DFT results

Ni4AgCuBi2 in No. 6; PBE; density of states within about 0.2 eV of the Fermi energy 0.878 states/eV per atom
ordered Ge0.5Si0.5O2 in No. 65, -0.8% uniaxial strain along [100]; GLLB-SC; reciprocal of the direction-averaged inverse hole effective mass 1.516 m0
BaCd2P2 in No. 164; PBEsol; lowest zone-centre optic mode frequency (negative when imaginary) 68.34 cm^-1
Li2SbPO6 in No. 148; HSE06; calculated direct gap Eg,dir 3.961 eV
Hf2Zr2C3N in No. 166; PBE; density of states within about 0.2 eV of the Fermi energy 0.169 states/eV per atom
PtS2 in No. 205; r2SCAN+D3(BJ); vt (polycrystal) 2.509 km/s; θD from the mean sound velocity 328.9 K
Si2CGe in No. 8, -2.4% biaxial strain in the (010) plane; AM05; calculated electronic band gap 0.00 eV
TaMo in Pm-3m; r²SCAN; ΔE relative to the Cmmm configuration -91.05 meV/atom
rock-salt SrO in Fm-3m; PBEsol; calculated direct gap Eg,dir 3.303 eV [experiment: smallest direct gap = 5.79 eV (NaCl structure, 2 K, at X)]
Ta2NbSbO10 in No. 6, +2% uniaxial strain along [100]; PBE; strain energy per atom 5.245 meV/atom; uniaxial stress σ (positive in tension) 5.913 GPa
AsP, isolated sheet; PET-MAD-S 1.6 (machine-learned potential) (remark: doubtful: it relaxed to a cell whose proportions differ from the given one's by over 8%); ΔEf 0.07 eV atom⁻¹
Ba2FeNbO6 in P4/mmm, -1% biaxial strain in the (001) plane; PBEsol; total magnetic moment per atom 0.39 μB per atom
Ge4N4SO in No. 8; HSE06; calculated electronic band gap 3.73 eV
HfNb3Si4 in No. 6; PBE; ΔEf -0.62 eV atom⁻¹
Ru3Cu in No. 25; PBEsol; ΔEf 0.24 eV atom⁻¹
Y6ScInN8 in R-3m; PET-OMat-S (machine-learned potential); Voigt–Reuss–Hill shear modulus 104.5 GPa; Hill Young's modulus EH 257.1 GPa; elastic constant C11 311.0 GPa; elastic constant C12 90.60 GPa; elastic constant C13 78.12 GPa; elastic constant C33 312.6 GPa
TbPrCr7P4 in No. 31; PBE; ΔEf -0.53 eV atom⁻¹
TaMo3S8 in No. 187, +4.5% uniaxial strain along [0001], other dimensions held; LDA; density of states within about 0.4 eV of the Fermi energy 0.174 states/eV per atom
CuAg2TeS3Cl in No. 8; PBE; lattice parameter along the a axis 8.754 Å; b 7.500 Å; c 5.855 Å; mass per unit volume 4.679 g/cm³; ⟨dNN⟩ 2.388 Å; lattice parameter β (conventional cell) 96.09 degrees
Mg3ZnS4 in R-3m, on the lattice of Mg3ZnSe4; PBEsol; ⟨dNN⟩ 2.693 Å; ⟨dNN⟩ (S site, 6-fold coordination) 2.704 Å
Au5Sn in No. 155, -1.5% biaxial strain in the (0001) plane; r²SCAN (remark: doubtful: the k-mesh, or the interpolation on it, may be too coarse); volume per atom 18.2 Å³/atom [experiment: unstrained Au5Sn (R32): volume = 17.88 Å³/atom (diffraction)]
CrMn2AlN in No. 123; LDA; volume per atom 10.2 Å³/atom
ordered Ge0.125Si0.875 in No. 215, +2% uniaxial strain along [111]; MACE-MPA-0 (machine-learned potential); strain energy per atom 3.757 meV/atom; uniaxial stress σ (positive in tension) 2.902 GPa
Co2Br3I in P-6m2; LDA; ΔEf -0.22 eV atom⁻¹